First-principles data

r2SCAN meta-GGA predicts that Zn2K3RbSe4 [Cm] has a static dielectric constant of 8.0.
DFT-LDA predicts that V2TaTiGe2 [P4mm] has a mean atomic volume of 14.5 Å³ per atom.
MACE-MPA-0 (machine-learned potential) predicts that NbBa2O4 [I4/mmm] has a bulk elastic modulus of 80 GPa.
TPSS predicts that AlNbTiC [P-6m2] has a calculated VBM–CBM gap of 0.00 eV.
DFT (PBEsol) predicts that silicon carbide [Pnnm] (at 6 GPa) has a lowest optical-branch frequency at the BZ center (negative for an imaginary mode) of 182.8 cm-1.
OFR2 predicts that GaSc3 [I4/mmm] has a formation enthalpy of -0.28 eV atom⁻¹.
r2SCAN meta-GGA predicts that ZrAgKF6 [P312] (at 10 GPa) has a mean atomic volume of 14.3 Å³ per atom.
r2SCAN meta-GGA predicts that Au2CaSrP2 [Imm2] has a maximum zone-centre phonon frequency ω_max of the modelled cell of 317.4 cm-1 and an excess enthalpy over a mechanical mixture of P63/mmc SrAuP and P63/mmc CaAuP of 10.14 meV atom⁻¹.
rVV10 gives Zn2AuTa3 [P4/mmm] a density of states N(E) averaged over approximately E_F ± 0.2 eV of 0.515 states/eV per atom.
HISS+SOC gives AlBNP [Pmm2] a mean atomic volume of 10.9 Å³ per atom.
r2SCAN meta-GGA gives L10 MnNi [P4/mmm] a mean atomic volume of 12.0 Å³ per atom. In the lab, MnNi (P4/mmm) shows a volume of 11.89 Å³/atom (diffraction).
HSE06 hybrid DFT gives ZnCd2BeTe4 [R3m] a calculated direct gap E_g,dir of 1.924 eV.
r2SCAN meta-GGA gives Zn5Se2Te3 [R3m] a formation enthalpy of -0.65 eV atom⁻¹.
r2SCAN meta-GGA gives InAcTe2 [P2_1/m] a formation enthalpy of -1.33 eV atom⁻¹.
r2SCAN meta-GGA predicts that SrGaB2S3O3 [P1] (remark: doubtful: the cell and its end members may not have kept one structure) has an excess enthalpy over a mechanical mixture of R-3 SrGaB2O6 and R-3 SrGaB2S6 of -44.95 meV atom⁻¹.
HSE06 hybrid DFT predicts that BiGa3Se4Te2 [Cm] (fixed BiSb3Se4Te2 cell) has a calculated direct gap E_g,dir of 0.646 eV.